monoclinic Ga2S3 (Cc) (-0.5% uniaxial strain along [010]) was studied in HSE (remark: without LO-TO splitting), where its highest optical phonon frequency at Γ equals 410 cm^-1. Experimentally, unstrained Ga2S3 (Cc) has a highest zone-centre phonon of 407 cm⁻¹ (powder, Raman scattering).
ZrPd2Ga (Fm-3m) was studied in r²SCAN, where its density of electronic states g(E) within roughly 0.2 eV on either side of the Fermi level equals 0.639 states/eV per atom and its average band velocity magnitude at E_F equals 4.072 10⁵ m/s.
Within GGA-PBEsol, Ru2Ni3Ag (P4/mmm) is found to have a density of electronic states g(E) within roughly 0.2 eV on either side of the Fermi level of 1.340 states/eV per atom, a VRH shear modulus G of 102.5 GPa, a Young's modulus (Voigt–Reuss–Hill average) of 267.2 GPa, an elastic constant C11 of 391.9 GPa, an elastic constant C12 of 140.8 GPa and an elastic constant C13 of 176.4 GPa.
Within PET-OMAD-S+D3(BJ) (machine-learned potential), Na2BrCl (P4/mmm) (3 + 3 superlattice) is found to have a V/N of 22.8 Å3/atom.